DFT results

tetragonal ordered Sc₀.₂₅Ga₀.₂₅Al₀.₅N (P4̄2m, No. 111)
functional: PET-OMAD-S+D3(BJ) (machine-learned potential)
formation energy: -1.3 eV/atom

rhombohedral Li₄Au₂GePb (R3m, No. 160)
functional: PET-OMAD-S (machine-learned potential)
C44: 20.24 GPa

tetragonal MnFePtNi (P4mm, No. 99), +3% (100) biaxial strain
functional: GGA-PBE
D(E) averaged from about 0.4 eV below to about 0.4 eV above EF: 0.772 states/eV per atom
max. atomic spin moment ms: 3.633 μ_B

orthorhombic ordered Hf₀.₅Zr₀.₅O₂ (Pmmn, No. 59), under biaxial strain of +1.5% in the (001) plane, other dimensions fixed
functional: PET-OMAD-S (machine-learned potential)
strain-induced change in total energy: 8.739 meV per atom
average in-plane normal stress (+ tensile, − compressive): 8.303 GPa

orthorhombic Ru₃Ni (Immm, No. 71)
functional: TPSS
D(E) averaged from about 0.2 eV below to about 0.2 eV above EF: 1.095 states/eV per atom
average vF: 3.509 10⁵ m/s

brucite MgH₂O₂
functional: PBE+D3(BJ)
cell parameter a: 3.149 Å
c: 4.590 Å
density: 2.457 g/cm^3
average nearest-neighbour interatomic distance: 1.196 Å
distance from magnesium to the closest atom in its first coordination shell: 2.095 Å
maximum first-shell Mg–neighbour separation r_max: 2.095 Å
lab value: a = 3.13, c = 4.74 Å (brucite), density = 2.4 g/cm³ (brucite, synthetic)

rhombohedral GeSb₂Te₄ (R3m, No. 160), -1.5% (0001) biaxial strain
functional: SCAN
calculated energy band gap: 0.2 eV

delta′-LiAl3 (Pm-3m)
functional: DFT-LDA
D(E) averaged from about 0.2 eV below to about 0.2 eV above EF: 0.308 states/eV per atom
average vF: 12.07 10⁵ m/s

tetragonal Ba₃ZrTi₂O₉ (P4/mmm, No. 123), under biaxial strain of -3.6% in the (001) plane, other dimensions fixed
functional: GGA-PBEsol
conduction-band effective mass: 0.58 m0

monoclinic Al₆PAs₂Sb₃ (Pm, No. 6)
functional: GGA-PBEsol
bulk elastic modulus: 63 GPa

orthorhombic YHf₂Nb (Pmm2, No. 25), keeping the ScHf₂Nb lattice
functional: GGA-PBEsol
calculated energy band gap: 0.0 eV

rhombohedral ordered RuGe₀.₂₅Si₀.₇₅ (R3, No. 146), uniaxial strain ε = -0.75% along [0001]
functional: MACE-MPA-0 (machine-learned potential)
strain-induced change in total energy: 0.770 meV per atom
axial stress under uniaxial loading (tensile positive): -2.457 GPa

orthorhombic Sn₃ZnO₄ (Pmm2, No. 25)
functional: HSE06@PBE
calculated energy band gap: 1.0 eV

ringwoodite (Mg₂SiO₄), [001], [110] shear strain component = +3.6%
functional: r2SCAN+D4
remark: without LO-TO splitting
top zone-centre optical mode: 845 cm⁻¹
lab value: unstrained Mg2SiO4 (Fd-3m): highest zone-centre phonon = 834 cm⁻¹ (Raman)

CrSe2 (Fd-3m)
functional: r2SCAN+rVV10
formation energy: -0.6 eV/atom

rhombohedral Ta₃V₈W (R3m, No. 160)
functional: GGA-PBE
cell parameter a: 5.017 Å
c: 24.62 Å
density: 10.53 g/cm^3
average nearest-neighbour interatomic distance: 2.644 Å
distance from vanadium to the closest atom in its first coordination shell: 2.494 Å
maximum first-shell V–neighbour separation r_max: 2.531 Å

glaserite K₁.₅Na₀.₅SO₄, -1.2% (101̄0) biaxial strain
functional: GGA-PBEsol
calculated energy band gap: 5.6 eV

cubic PbTiO3 (Pm-3m)
functional: HSE
calculated energy band gap: 2.7 eV

tetragonal SrAl₂HfO₆ (I4̄2m, No. 121)
functional: DFT-LDA
formation energy: -3.4 eV/atom

NbAs (I41md), -1% biaxial strain in the (001) plane
functional: PET-OMAD-S (machine-learned potential)
volume: 17 A^3/atom
lab value: unstrained NbAs (I41md): volume = 17.39 Å³/atom (diffraction)

AlSb (F-43m)
functional: GGA-PBEsol
volume: 29 A^3/atom
lab value: volume = 28.86 Å³/atom (diffraction)

WMoO6, sheet, +1.5% uniaxial strain along a shortest lattice vector, other dimensions held
functional: HSE
calculated energy band gap: 2.4 eV

orthorhombic Ti₄CN₃ (Cmmm, No. 65)
functional: GGA-PBEsol
D(E) averaged from about 0.2 eV below to about 0.2 eV above EF: 0.355 states/eV per atom

trigonal ordered Mg₀.₂₅Cd₀.₇₅Te (P3m1, No. 156), uniaxial strain ε = +3% along [112̄0]
functional: PBE+D3
calculated minimum direct band gap: 1.108 eV

ZnTe (F-43m)
functional: GW (G0W0 from PBE)
calculated minimum direct band gap: 1.751 eV
lab value: band gap = 2.26 eV (bulk)

cubic ordered Ba₀.₅Sr₀.₅ZrO₃ (Fm3̄m, No. 225)
functional: PET-OMat-S (machine-learned potential)
E − E(Amm2 ordering): 3.365 meV per atom

Ba2OsGaO6 (Fm-3m)
functional: r²SCAN
remark: not the ground state
arithmetic mean of the Voigt and Reuss shear moduli: 90.06 GPa
Young's modulus E in the Hill approximation: 230.3 GPa
C11: 257.8 GPa
C12: 131.2 GPa
C44: 114.1 GPa
max. atomic spin moment ms: 1.355 μ_B

monoclinic MnCo₂Pd₅ (Pm, No. 6)
functional: GGA-PBEsol
density: 10.81 g/cm^3
average nearest-neighbour interatomic distance: 2.576 Å
cell parameter a: 5.418 Å
b lattice parameter: 2.707 Å
c: 7.386 Å
angle between the a and c axes of the conventional cell: 90.19 deg

hexagonal ordered W₀.₈Mo₀.₂N (P6̄m2, No. 187), uniaxial strain ε = -1% along [0001]
functional: GGA-PBEsol
D(E) averaged from about 0.2 eV below to about 0.2 eV above EF: 0.523 states/eV per atom
strain-induced change in total energy: 1.622 meV per atom
axial stress under uniaxial loading (tensile positive): -5.425 GPa

monoclinic ordered Hg₀.₅Zn₀.₅Ga₂S₄ (C2, No. 5), under 3 GPa
functional: r²SCAN
conduction-band effective mass: 0.22 m0

orthorhombic VNbO₄ (Cmmm, No. 65), under 4 GPa
functional: PET-OMat-S (machine-learned potential)
volume: 11 A^3/atom

Sn2GeSi (Pmm2)
functional: GGA-PBEsol
volume: 28 A^3/atom